Calculated properties

We ran r²SCAN on Pb<sub>2</sub>CdNSb (space group P4/mmm, No. 123) (remark: doubtful) and found that its lattice parameter c is 4.312 Å and its mean bond length between the Cd site and its 2 nearest neighbours is 2.156 Å.

When hexagonal LiO (space group P63/mmc) (-3% biaxial strain in the (10-10) plane) is calculated with HSE, the lattice parameter c is 7.383 Å, the mass density is 2.490 g/cm3, the mean distance to the closest neighbouring atom is 1.748 Å, the d<sub>min</sub>(Li–first shell) is 1.929 Å, the longest Li bond length in the first coordination shell is 2.156 Å and the strain perpendicular to the (10-10) plane is 1.378 %. As measured, unstrained LiO (hexagonal, P63/mmc) has a density of 2.36 g/cm³. As measured, unstrained LiO (P63/mmc) has a = 3.183, c = 7.726 Å (diffraction).

We ran r2SCAN+rVV10 on HgGeSe (space group P3m1, No. 156) (remark: doubtful: two programs disagree under rev-vdW-DF2) and found that its lattice parameter c is 5.686 Å.

When TiMoRu<sub>2</sub> (space group P4/mmm, No. 123) ((100) biaxial strain, ε = -1.6%) is calculated with r²SCAN, the lattice parameter c is 6.443 Å, the mass density is 10.05 g/cm3, the mean distance to the closest neighbouring atom is 2.620 Å, the d<sub>min</sub>(Ti–first shell) is 2.587 Å, the longest Ti bond length in the first coordination shell is 2.587 Å and the strain perpendicular to the (100) plane is 1.396 %.

We ran r²SCAN on Na<sub>4</sub>Ga<sub>3</sub>Ge (space group Pmm2, No. 25) (remark: doubtful) and found that its lattice parameter c is 10.26 Å.

We ran r2SCAN+rVV10 on Pb<sub>2</sub>SeBr<sub>2</sub> (space group R-3m, No. 166) (under uniaxial strain of -1.2% in the [1-100] direction) and found that its lattice parameter c is 29.79 Å, its mass density is 6.670 g/cm3, its mean distance to the closest neighbouring atom is 3.042 Å, its d<sub>min</sub>(Se–first shell) is 3.075 Å, its longest Se bond length in the first coordination shell is 3.086 Å and its ⟨ε<sub>⊥</sub>⟩ is 0.407 %.

We ran HSE on Mg<sub>3</sub>HgZnS<sub>5</sub> (space group R3m, No. 160) ((11-20) biaxial strain, ε = +1%) and found that its lattice parameter c is 49.57 Å, its mass density is 3.607 g/cm3, its mean distance to the closest neighbouring atom is 2.439 Å, its d<sub>min</sub>(Mg–first shell) is 2.446 Å, its longest Mg bond length in the first coordination shell is 2.467 Å and its strain perpendicular to the (11-20) plane is -0.876 %.

We ran HSE06+D3 on N (space group R-3c, No. 167) (pressurized to 0.5 GPa) (remark: doubtful: two programs disagree under rev-vdW-DF2) and found that its lattice parameter c is 12.60 Å and its relative volume change is -9.038 %.

When Cs2RuCl5Br (space group I4mm) (-0.75% uniaxial strain along [100]) is calculated with r²SCAN, the lattice parameter c is 10.31 Å, the mass density is 3.735 g/cm3, the mean distance to the closest neighbouring atom is 2.652 Å, the d<sub>min</sub>(Cl–first shell) is 2.338 Å, the longest Cl bond length in the first coordination shell is 2.361 Å and the ⟨ε<sub>⊥</sub>⟩ is 0.192 %.

We ran HSE on NiAs-type BaO (space group P6<sub>3</sub>/mmc, No. 194) ((10-10) biaxial strain, ε = -2%) and found that its lattice parameter c is 6.462 Å, its mass density is 6.382 g/cm3, its mean distance to the closest neighbouring atom is 2.695 Å, its d<sub>min</sub>(Ba–first shell) is 2.695 Å, its longest Ba bond length in the first coordination shell is 2.751 Å and its strain perpendicular to the (10-10) plane is 1.797 %. Experimentally, unstrained BaO (cubic, Fm-3m) has a density of 5.992 g/cm³ (single crystal, 298 K).

We ran GGA-PBEsol on UOsGa<sub>5</sub> (space group P4/mmm, No. 123) ((100) biaxial strain, ε = +3%) and found that its lattice parameter c is 6.808 Å, its mass density is 10.02 g/cm3, its mean distance to the closest neighbouring atom is 2.668 Å, its d<sub>min</sub>(Ga–first shell) is 2.524 Å, its longest Ga bond length in the first coordination shell is 3.078 Å and its strain perpendicular to the (100) plane is -1.822 %. In experiments on unstrained UOsGa5 (HoGa5Co type, P4/mmm), a = 4.318, c = 6.813 Å.

When Ti (space group R-3m, No. 166) (under uniaxial strain of +1.6% in the [1-100] direction) is calculated with r²SCAN, the lattice parameter c is 21.00 Å, the mass density is 4.552 g/cm3, the mean distance to the closest neighbouring atom is 2.860 Å, the d<sub>min</sub>(Ti–first shell) is 2.860 Å, the longest Ti bond length in the first coordination shell is 2.957 Å and the ⟨ε<sub>⊥</sub>⟩ is -0.519 %. Experiment gives unstrained Ti (α, hexagonal, P63/mmc) a density of 4.5 g/cm³.

When TaAs (space group I41md) (+1% uniaxial strain along [100]) is calculated with r²SCAN, the lattice parameter c is 11.71 Å, the mass density is 12.21 g/cm3, the mean distance to the closest neighbouring atom is 2.612 Å, the d<sub>min</sub>(As–first shell) is 2.608 Å, the longest As bond length in the first coordination shell is 2.623 Å and the ⟨ε<sub>⊥</sub>⟩ is -0.380 %. As measured, unstrained TaAs (body-centred tetragonal NbAs type, I41md) has a = 3.435, c = 11.641 Å (literature crystal structure determination).

When MgLa<sub>2</sub>Cu<sub>3</sub>Al<sub>4</sub> (space group P-4m2, No. 115) ((100) biaxial strain, ε = -3.6%) is calculated with r²SCAN, the lattice parameter c is 10.32 Å, the mass density is 5.259 g/cm3, the mean distance to the closest neighbouring atom is 2.606 Å, the d<sub>min</sub>(Al–first shell) is 2.373 Å, the longest Al bond length in the first coordination shell is 2.684 Å and the strain perpendicular to the (100) plane is 2.726 %.

We ran r2SCAN+D3(BJ) on Sb2Te3 (space group R-3m) (-1.5% biaxial strain in the (10-10) plane) and found that its lattice parameter c is 58.02 Å, its mass density is 6.669 g/cm3, its mean distance to the closest neighbouring atom is 2.992 Å, its d<sub>min</sub>(Sb–first shell) is 2.944 Å, its longest Sb bond length in the first coordination shell is 3.196 Å and its strain perpendicular to the (10-10) plane is 2.260 %. In experiments on unstrained Sb2Te3 (rhombohedral, R-3m), the density is 6.5 g/cm³.

When GaS (space group R-3m, No. 166) (under uniaxial strain of +1.2% in the [11-20] direction) is calculated with HSE06+D3, the lattice parameter c is 23.46 Å, the mass density is 3.843 g/cm3, the mean distance to the closest neighbouring atom is 2.325 Å, the d<sub>min</sub>(S–first shell) is 2.325 Å, the longest S bond length in the first coordination shell is 2.336 Å and the ⟨ε<sub>⊥</sub>⟩ is -0.833 %. In the lab, unstrained GaS (3-layer polytype, R-3m) shows a = 3.605, c = 23.45 Å (powder X-ray diffraction). In the lab, unstrained GaS (hexagonal (lamellar), P63/mmc) shows a density of 3.86 g/cm³.

When Pb<sub>5</sub>STe<sub>4</sub> (space group R-3m, No. 166) ((11-20) biaxial strain, ε = +0.75%) is calculated with r²SCAN, the lattice parameter c is 55.96 Å, the mass density is 7.849 g/cm3, the mean distance to the closest neighbouring atom is 3.191 Å, the d<sub>min</sub>(S–first shell) is 3.045 Å, the longest S bond length in the first coordination shell is 3.090 Å and the strain perpendicular to the (11-20) plane is -0.542 %.

We ran GGA-PBEsol on Sr<sub>2</sub>HfPbO<sub>6</sub> (space group R3, No. 146) (remark: doubtful) and found that its lattice parameter c is 14.20 Å.

When minium (Pb<sub>3</sub>O<sub>4</sub>) ((100) biaxial strain, ε = +1%) is calculated with r²SCAN, the lattice parameter c is 6.712 Å, the mass density is 8.619 g/cm3, the mean distance to the closest neighbouring atom is 2.197 Å, the d<sub>min</sub>(Pb–first shell) is 2.153 Å, the longest Pb bond length in the first coordination shell is 2.341 Å and the strain perpendicular to the (100) plane is -1.664 %. Experimentally, unstrained Pb3O4 (minium, P42/mbc) has a density of 9100 kg/m³. Experimentally, unstrained Pb3O4 (tetragonal, P42/mbc) has a = 8.806, c = 6.564 Å.

We ran GGA-PBEsol on FeCo<sub>2</sub>Ga<sub>4</sub> (space group I4/mmm, No. 139) (remark: doubtful) and found that its lattice parameter c is 5.693 Å.

When Sr<sub>3</sub>Ag<sub>2</sub>Zn<sub>2</sub>P<sub>4</sub> (space group P-3m1, No. 164) ((10-10) biaxial strain, ε = -1.2%) is calculated with r²SCAN, the lattice parameter c is 15.20 Å, the mass density is 5.050 g/cm3, the mean distance to the closest neighbouring atom is 2.639 Å, the d<sub>min</sub>(Ag–first shell) is 2.468 Å, the longest Ag bond length in the first coordination shell is 2.476 Å and the strain perpendicular to the (10-10) plane is 0.720 %.

When AuS2Cl (space group C2221) (+1% uniaxial strain along [100]) is calculated with HSE06+D3 (remark: doubtful: two programs disagree under rev-vdW-DF2), the lattice parameter c is 4.477 Å.

We ran r²SCAN on BaRuO3 (space group P63mc) (+3% biaxial strain in the (10-10) plane) and found that its lattice parameter c is 5.227 Å, its mass density is 6.258 g/cm3, its mean distance to the closest neighbouring atom is 2.148 Å, its d<sub>min</sub>(O–first shell) is 1.995 Å, its longest O bond length in the first coordination shell is 2.029 Å and its strain perpendicular to the (10-10) plane is -1.515 %.

When KNaTl<sub>2</sub>Cl<sub>8</sub> (space group I-4, No. 82) (under uniaxial strain of -3% in the [100] direction) is calculated with r²SCAN, the lattice parameter c is 15.13 Å, the mass density is 3.680 g/cm3, the mean distance to the closest neighbouring atom is 2.553 Å, the d<sub>min</sub>(K–first shell) is 3.075 Å, the longest K bond length in the first coordination shell is 3.272 Å and the ⟨ε<sub>⊥</sub>⟩ is 1.172 %.

When COS (space group R3m, No. 160) is calculated with r2SCAN+D3(BJ), the lattice parameter c is 5.846 Å, the mass density is 1.597 g/cm3 and the mean distance to the closest neighbouring atom is 1.292 Å. When it is measured, a = 6.21, c = 5.87 Å (F0_2, below 135 K).

When Nb2AlN (space group P63/mmc) (-2.4% biaxial strain in the (10-10) plane) is calculated with r²SCAN, the lattice parameter c is 14.10 Å, the mass density is 6.931 g/cm3, the mean distance to the closest neighbouring atom is 2.329 Å, the d<sub>min</sub>(N–first shell) is 2.179 Å, the longest N bond length in the first coordination shell is 2.190 Å and the strain perpendicular to the (10-10) plane is 2.293 %.

We ran r²SCAN on Hf<sub>5</sub>Al<sub>2</sub>N<sub>3</sub> (space group R-3m, No. 166) (under uniaxial strain of +0.5% in the [11-20] direction) and found that its lattice parameter c is 50.78 Å, its mass density is 11.06 g/cm3, its mean distance to the closest neighbouring atom is 2.378 Å, its d<sub>min</sub>(Hf–first shell) is 2.232 Å, its longest Hf bond length in the first coordination shell is 2.285 Å and its ⟨ε<sub>⊥</sub>⟩ is -0.113 %.

When In6GaBi (space group P4/mmm) (-3% biaxial strain in the (100) plane) is calculated with r²SCAN, the lattice parameter c is 8.662 Å, the mass density is 7.584 g/cm3, the mean distance to the closest neighbouring atom is 3.156 Å, the d<sub>min</sub>(Ga–first shell) is 3.079 Å, the longest Ga bond length in the first coordination shell is 3.506 Å and the strain perpendicular to the (100) plane is 7.099 %.

We ran r²SCAN on Y3Ru2In (space group P4/mmm) (+2% uniaxial strain along [100]) and found that its lattice parameter c is 10.86 Å, its mass density is 7.314 g/cm3, its mean distance to the closest neighbouring atom is 2.996 Å, its d<sub>min</sub>(Y–first shell) is 2.922 Å, its longest Y bond length in the first coordination shell is 3.535 Å and its ⟨ε<sub>⊥</sub>⟩ is -0.639 %.

When 2H-YCuO<sub>2</sub> (space group P6<sub>3</sub>/mmc, No. 194) ((10-10) biaxial strain, ε = -1.2%) is calculated with r²SCAN, the lattice parameter c is 11.23 Å, the mass density is 5.061 g/cm3, the mean distance to the closest neighbouring atom is 1.918 Å, the d<sub>min</sub>(Cu–first shell) is 1.802 Å, the longest Cu bond length in the first coordination shell is 1.802 Å and the strain perpendicular to the (10-10) plane is 1.024 %. Measurements on unstrained YCuO2 (P63/mmc) find a = 3.522, c = 11.42 Å (powder).

We ran HSE06+D3 on In<sub>4</sub>Ga<sub>2</sub>Se<sub>5</sub>S (space group P3m1, No. 156) (remark: doubtful: the cell may not be fully relaxed) and found that its lattice parameter c is 25.19 Å.

When LiBGeO4 (space group I-4) (+1% biaxial strain in the (110) plane) is calculated with GGA-PBEsol, the lattice parameter c is 6.969 Å, the mass density is 3.601 g/cm3, the mean distance to the closest neighbouring atom is 1.594 Å, the d<sub>min</sub>(Li–first shell) is 1.993 Å, the longest Li bond length in the first coordination shell is 2.010 Å and the strain perpendicular to the (110) plane is -0.673 %. In experiments on unstrained LiBGeO4 (I-4), a = 4.501, c = 6.898 Å.